How well do first-principles methods describe C13H12N2O2 (P-1)?

Volume. Calculations give 9.45 Å³/atom with HSE06+D3, 9.115 Å³/atom with rVV10, 9.522 Å³/atom with PET-OMat-S+D3(BJ) (machine-learned potential), 9.211 Å³/atom with r2SCAN+D3(BJ), 9.335 Å³/atom with r2SCAN+D4 and 9.09 Å³/atom with r2SCAN+rVV10. In the lab it is 10.06 Å³/atom (298 K, diffraction).